DFT results

Compound & Space group & measured & Method & Calculated band gap [eV] \\
\hline
BaAl2Si2 & Pnma & - & HSE06 & 0.00 \\
SrCdO₂ & R3̄m & - & HSE06 & 3.16 \\
smirnite (Bi$_2$O$_2$(TeO$_3$)) & - & band gap = 3.21 eV & HSE06 & 3.14 \\
InAlSb2 & I-42d & - & DD-r2SCANH with spin-orbit coupling & 1.23 \\
NF$_3$·HF & #2 & - & HSE06 & 8.85 \\
TlHg$_3$Cd$_3$SnAs$_3$Se$_{12}$ & #146 & - & HSE06 & 2.45 \\
Ba3ZrSnO6 & R-3c & - & r2SCAN & 1.57 \\
Ra$_6$YAc(BO$_3$)$_6$ & #148 & - & PBE0 & 6.32 \\
Si$_3$O$_6$S & #35 & - & HSE06 & 1.76 \\
Gd2Au4O9 & P42/mnm & - & HSE06 & 2.38 \\
Y$_2$Sc$_4$Si$_6$O$_{21}$ & #14 & - & HSE06 & 6.72 \\
Zr$_4$O$_5$N$_2$ & #9 & - & HSE06 & 3.87 \\